Simulation summary

crystal; space group; system; theory; remark; theoretical band gap [eV]; experimental value
Zn2MgSeTe2; P3m1, no. 156; in the CdZn2SeTe2 lattice; PBEsol; -; 0.70; -
Zn3Hg2MgS6; Cm, no. 8; -; r2SCAN50; -; 4.67; -
Y4SrBa2O9; R3, no. 146; -; GW (G0W0 from r2SCAN); -; 5.00; -
Au2RbNa; P4/mmm, no. 123; -; HSE06; -; 0.00; -
Li3AsSe3S; Cm, no. 8; -; PBEsol; -; 1.43; -
B2NP; P3m1; at 8 GPa; LDA (VWN); -; 0.00; -
zircon lutetium vanadate; -; (001) biaxial strain, ε_∥ = +2.4%, ε_⊥ = 0; HSE06; -; 4.58; unstrained LuVO4 (I41/amd): band gap = 3.79 eV (normal-incidence reflectance maximum)
WVNb; P-3m1, no. 164; sheared by +3.6% between the [0001] and [1-100] axes; PBEsol; -; 0.00; -
InPtCa2N; P4/mmm, no. 123; -; HSE06; -; 0.00; -
Pb2ClF5; I4mm, no. 107; -; HISS; -; 3.83; -
ZrCuSn; P63/mmc; -; rSCAN; -; 0.00; -
TaPd2Pt; P4/mmm; -; PBEsol+DMFT; -; 0.00; -
LaMnFePb2; I-4m2; -; PBEsol+DMFT; not the ground state; 0.00; -
GeSSe; P-3m1, no. 164; in the HfSSe lattice; LDA+SOC; doubtful: the gap is so narrow that the bands may be crossed or inverted; 0.03; -
Ga2In2Sb3As; P4mm, no. 99; -; HSE06; -; 0.00; -
Al2Mg2S2Se3; P-3m1, no. 164; uniaxially strained by -1.5% along [1-100]; r2SCAN0; -; 3.24; -